DFT results

K₂Te (potassium telluride) (#225) by r2SCAN+rVV10 -> unit-cell parameter a 8.120 Å; vs experiment: a = 8.148 Å (C1)
Pb3O4 (P42/mbc) by SCAN -> unit-cell parameter a 8.852 Å, cell parameter along the c axis 6.645 Å; vs experiment: a = 8.806, c = 6.564 Å (tetragonal)
monazite-type strontium chromate by MS2 -> unit-cell parameter a 6.727 Å, cell parameter along the b axis 7.405 Å, cell parameter along the c axis 8.584 Å, β 126.38 °; vs experiment: a = 7.065, b = 7.376, c = 6.741 Å (monazite-type, P21/n setting, powder XRD, on the paper's own axes)
BaCuSF (P4/nmm) by rVV10 -> unit-cell parameter a 4.137 Å, cell parameter along the c axis 9.076 Å; vs experiment: a = 4.123, c = 9.033 Å
monoclinic CaSi₂O₅ by revTPSS -> unit-cell parameter a 6.375 Å, cell parameter along the b axis 8.423 Å, cell parameter along the c axis 6.585 Å, β 113.34 °; vs experiment: a = 6.342 Å (single crystal, single-crystal X-ray diffraction at room pressure, on the paper's own axes)
PbTaSe₂ (#187) by vdW-DF2 -> unit-cell parameter a 3.602 Å, cell parameter along the c axis 9.762 Å; vs experiment: a = 3.44, c = 9.35 Å (diffraction)
skutterudite rhodium triarsenide by r2SCAN+rVV10 -> unit-cell parameter a 8.473 Å; vs experiment: a = 8.443 Å (skutterudite, 298 K)
KYbSiS₄ (#4) by r2SCAN0 -> unit-cell parameter a 6.340 Å, cell parameter along the b axis 6.569 Å, cell parameter along the c axis 8.551 Å, β 107.37 °; vs experiment: a = 6.316, b = 6.557, c = 8.571 Å (single crystal, 298 K, single-crystal X-ray diffraction, on the paper's own axes)
CeSn₃ (#221) by rVV10 -> unit-cell parameter a 4.779 Å; vs experiment: a = 4.71 Å (L1_2)
1T-germanium diiodide by r2SCAN meta-GGA -> unit-cell parameter a 4.269 Å, cell parameter along the c axis 7.183 Å; vs experiment: a = 4.249 Å (CdI2 type)
HoIr₂ (#227) by rev-vdW-DF2 -> unit-cell parameter a 7.515 Å; vs experiment: a = 7.503 Å (diffraction)
Tl₂Hg₃Se₄ (#15) by OFR2 -> unit-cell parameter a 12.021 Å, cell parameter along the b axis 6.943 Å, cell parameter along the c axis 13.312 Å, β 116.21 °